DFT results

DFT-r2SCAN run on wolframite-type GaTaO4 finished: mean linear thermal expansion (1000 K) = 6.8 ppm/K, mean linear thermal expansion (1300 K) = 6.9 ppm/K
DFT-r2SCAN run on Ni20Ga3B6 in Fm-3m finished: mean linear thermal expansion (1000 K) = 11.8 ppm/K, mean linear thermal expansion (1300 K) = 12.0 ppm/K
r2SCAN+U run on SrCo6O11 in P63/mmc finished: mean linear thermal expansion (100 K) = 2.9 ppm/K, mean linear thermal expansion (200 K) = 5.8 ppm/K, mean linear thermal expansion (300 K) = 7.7 ppm/K, mean linear thermal expansion (400 K) = 8.7 ppm/K, mean linear thermal expansion (500 K) = 9.3 ppm/K, mean linear thermal expansion (700 K) = 9.9 ppm/K
r2SCAN+rVV10 run on ordered InAs0.75P0.25 in P-43m finished: mean linear thermal expansion (1000 K) = 5.5 ppm/K, mean linear thermal expansion (1300 K) = 5.5 ppm/K
DFT-r2SCAN run on pyrite-type PtP2 in Pa-3 finished: mean linear thermal expansion (100 K) = 2.0 ppm/K, mean linear thermal expansion (200 K) = 4.2 ppm/K, mean linear thermal expansion (300 K) = 5.2 ppm/K, mean linear thermal expansion (400 K) = 5.7 ppm/K, mean linear thermal expansion (500 K) = 5.9 ppm/K, mean linear thermal expansion (700 K) = 6.1 ppm/K
r2SCAN+rVV10 run on In4AsP3 in P-43m finished: mean linear thermal expansion (1000 K) = 5.4 ppm/K, mean linear thermal expansion (1300 K) = 5.4 ppm/K
DFT-r2SCAN run on BaRh2P2 in I4/mmm finished: mean linear thermal expansion (100 K) = 9.2 ppm/K, mean linear thermal expansion (200 K) = 12.3 ppm/K, mean linear thermal expansion (300 K) = 13.3 ppm/K, mean linear thermal expansion (400 K) = 13.8 ppm/K, mean linear thermal expansion (500 K) = 14.1 ppm/K, mean linear thermal expansion (700 K) = 14.5 ppm/K
DFT-r2SCAN run on Hf5BN4 in I4/m finished: mean linear thermal expansion (100 K) = 3.2 ppm/K, mean linear thermal expansion (200 K) = 5.3 ppm/K, mean linear thermal expansion (300 K) = 6.5 ppm/K, mean linear thermal expansion (400 K) = 7.1 ppm/K, mean linear thermal expansion (500 K) = 7.4 ppm/K, mean linear thermal expansion (700 K) = 7.7 ppm/K
DFT-r2SCAN run on WC-type MoC finished: mean linear thermal expansion (1000 K) = 5.7 ppm/K, mean linear thermal expansion (1300 K) = 5.8 ppm/K
DFT-r2SCAN run on LaSi3N5 in P2_12_12_1 finished: mean linear thermal expansion (1000 K) = 6.0 ppm/K, mean linear thermal expansion (1300 K) = 6.1 ppm/K
DFT-r2SCAN run on rutile RuO2 finished: mean linear thermal expansion (100 K) = 1.1 ppm/K, mean linear thermal expansion (200 K) = 3.1 ppm/K, mean linear thermal expansion (300 K) = 4.6 ppm/K, mean linear thermal expansion (400 K) = 5.4 ppm/K, mean linear thermal expansion (500 K) = 5.9 ppm/K, mean linear thermal expansion (700 K) = 6.3 ppm/K [lab value: linear thermal expansion coefficient 3.6 10⁻⁶/K (polycrystal, 293 K)]
DFT-r2SCAN run on ordered Sn0.25Ge0.75O2 in Immm finished: mean linear thermal expansion (1000 K) = 8.0 ppm/K, mean linear thermal expansion (1300 K) = 8.1 ppm/K
DFT-r2SCAN run on ordered GaSb0.125As0.875 in F-43m finished: mean linear thermal expansion (1000 K) = 7.4 ppm/K, mean linear thermal expansion (1300 K) = 7.4 ppm/K
DFT-r2SCAN run on bcc Fe finished: mean linear thermal expansion (100 K) = 6.4 ppm/K, mean linear thermal expansion (200 K) = 10.6 ppm/K, mean linear thermal expansion (300 K) = 11.9 ppm/K, mean linear thermal expansion (400 K) = 12.4 ppm/K, mean linear thermal expansion (500 K) = 12.7 ppm/K, mean linear thermal expansion (700 K) = 13.0 ppm/K [lab value: linear thermal expansion coefficient 11.8 10⁻⁶/K (298 K, CRC Handbook value)]
DFT-r2SCAN run on Sc2SeS2 in Immm finished: mean linear thermal expansion (1000 K) = 10.6 ppm/K, mean linear thermal expansion (1300 K) = 10.6 ppm/K
DFT-r2SCAN run on ordered Ga0.75Al0.25N in Pm finished: mean linear thermal expansion (100 K) = 0.6 ppm/K, mean linear thermal expansion (200 K) = 2.2 ppm/K, mean linear thermal expansion (300 K) = 3.6 ppm/K, mean linear thermal expansion (400 K) = 4.5 ppm/K, mean linear thermal expansion (500 K) = 5.0 ppm/K, mean linear thermal expansion (700 K) = 5.5 ppm/K
DFT-r2SCAN run on ordered In0.25Ga0.75N in Cm finished: mean linear thermal expansion (200 K) = 2.6 ppm/K, mean linear thermal expansion (300 K) = 4.0 ppm/K, mean linear thermal expansion (400 K) = 4.8 ppm/K, mean linear thermal expansion (500 K) = 5.3 ppm/K, mean linear thermal expansion (700 K) = 5.7 ppm/K, mean linear thermal expansion (1000 K) = 6.0 ppm/K
DFT-r2SCAN run on LaCoIn5 in P4/mmm finished: mean linear thermal expansion (100 K) = 14.4 ppm/K, mean linear thermal expansion (200 K) = 17.1 ppm/K, mean linear thermal expansion (300 K) = 17.7 ppm/K, mean linear thermal expansion (400 K) = 18.0 ppm/K, mean linear thermal expansion (500 K) = 18.2 ppm/K, mean linear thermal expansion (700 K) = 18.5 ppm/K
DFT-r2SCAN run on ordered Zr0.125Ti0.875N in Fm-3m finished: mean linear thermal expansion (1000 K) = 10.1 ppm/K, mean linear thermal expansion (1300 K) = 10.3 ppm/K
DFT-r2SCAN run on marcasite-type RuTe2 in Pnnm finished: mean linear thermal expansion (100 K) = 4.8 ppm/K, mean linear thermal expansion (200 K) = 7.0 ppm/K, mean linear thermal expansion (300 K) = 7.5 ppm/K, mean linear thermal expansion (400 K) = 7.7 ppm/K, mean linear thermal expansion (500 K) = 7.8 ppm/K, mean linear thermal expansion (700 K) = 7.9 ppm/K
DFT-r2SCAN run on 2H-SiC in P6_3mc finished: mean linear thermal expansion (1000 K) = 5.0 ppm/K, mean linear thermal expansion (1300 K) = 5.1 ppm/K
DFT-r2SCAN run on MnFe2Sn3 in Cmmm finished: mean linear thermal expansion (100 K) = 12.1 ppm/K, mean linear thermal expansion (200 K) = 16.4 ppm/K, mean linear thermal expansion (300 K) = 17.6 ppm/K, mean linear thermal expansion (400 K) = 18.0 ppm/K, mean linear thermal expansion (500 K) = 18.2 ppm/K, mean linear thermal expansion (700 K) = 18.4 ppm/K
DFT-r2SCAN run on Zr2Al4C5 in R-3m finished: mean linear thermal expansion (100 K) = 2.0 ppm/K, mean linear thermal expansion (200 K) = 4.4 ppm/K, mean linear thermal expansion (300 K) = 6.0 ppm/K, mean linear thermal expansion (400 K) = 6.8 ppm/K, mean linear thermal expansion (500 K) = 7.3 ppm/K, mean linear thermal expansion (700 K) = 7.8 ppm/K
r2SCAN+rVV10 run on PdTe2 in P-3m1 finished: mean linear thermal expansion (100 K) = 10.8 ppm/K, mean linear thermal expansion (200 K) = 12.4 ppm/K, mean linear thermal expansion (300 K) = 12.8 ppm/K, mean linear thermal expansion (400 K) = 12.9 ppm/K, mean linear thermal expansion (500 K) = 13.0 ppm/K, mean linear thermal expansion (700 K) = 13.1 ppm/K [lab value: linear thermal expansion coefficient 12 10⁻⁶/K (Cd(OH)2 (C6) type, along a, 293 to 847 K, high-temperature X-ray diffraction)]